Calculated properties

Within PBEsol, tetragonal Pd2AuZn3 (P4/mmm) (remark: without LO-TO splitting) is found to have a highest Γ-point phonon frequency of 207 cm⁻¹.
Within PBEsol, orthorhombic NiAg5 (Cmmm) (remark: without LO-TO splitting) is found to have a highest Γ-point phonon frequency of 194 cm⁻¹.
Within vdW-DF2, monoclinic CaGeCl4 (C2/m) (remark: without LO-TO splitting) is found to have a highest Γ-point phonon frequency of 246 cm⁻¹.
Within r2SCAN, trigonal MgHg2Zn3Se6 (P3m1) (remark: without LO-TO splitting) is found to have a highest Γ-point phonon frequency of 313 cm⁻¹.
Within PET-OMat-S (machine-learned potential), tetragonal CdAs2 (I4_122) (under biaxial strain of -4.5% in the (110) plane, other dimensions fixed) (remark: without LO-TO splitting) is found to have a highest Γ-point phonon frequency of 256 cm⁻¹.
Within HSE06, orthorhombic MnCoPtNi (Pmmm) (+0.75% equibiaxial strain in (001)) (remark: without LO-TO splitting) is found to have a highest Γ-point phonon frequency of 250 cm⁻¹.
hexagonal NiSn (P6/mmm) was studied in vdW-DF2 (remark: without LO-TO splitting), where its highest Γ-point phonon frequency equals 190 cm⁻¹.
tetragonal FeSi2 (P4/mmm) (-1% strain applied along the [001] axis) was studied in PBEsol (remark: without LO-TO splitting), where its highest Γ-point phonon frequency equals 571 cm⁻¹.
KAuC2 (P42/mmc) (-2.4% biaxial strain in the (001) plane) was studied in PBEsol (remark: without LO-TO splitting), where its highest Γ-point phonon frequency equals 2109 cm⁻¹. As measured, unstrained KAuC2 (P4/mmm) has a highest zone-centre phonon of 1997 cm⁻¹ (powder, Raman).
hexagonal NbWIr6 (P-6m2) was studied in HSE06 (remark: without LO-TO splitting), where its highest Γ-point phonon frequency equals 218 cm⁻¹.
Within SevenNet-0 (machine-learned potential), C5Ge3Si2 (R3m) (remark: without LO-TO splitting) is found to have a highest Γ-point phonon frequency of 1131 cm⁻¹.
cubic Cs2LuAgBr6 (Fm-3m) was studied in PBEsol (remark: without LO-TO splitting), where its highest Γ-point phonon frequency equals 187 cm⁻¹.
rhombohedral In2Al2Sb3As (R3m) was studied in MACE-MPA-0 (machine-learned potential) (remark: without LO-TO splitting), where its highest Γ-point phonon frequency equals 323 cm⁻¹.
Within r2SCAN, monoclinic Mg2HgSeTe2 (Cm) (remark: without LO-TO splitting) is found to have a highest Γ-point phonon frequency of 277 cm⁻¹.
Ga3Al5As4Sb4 (R3m) was studied in PBEsol (remark: without LO-TO splitting), where its highest Γ-point phonon frequency equals 360 cm⁻¹.
Sr2CoO3 (Immm) (on the lattice of Ca2CoO3) was studied in rigid-ion Morse (force field) (remark: doubtful: it relaxed to a cell whose proportions differ from the given one's by over 8%; without LO-TO splitting), where its highest Γ-point phonon frequency equals 693 cm⁻¹.